First-principles data

calcium orthostannate (Ca2SnO4) (Fddd) by SG4 => atomic volume 15 A^3/atom [experimental value: Ca2SnO4 (Pbam): volume 13.02 Å³/atom (diffraction)]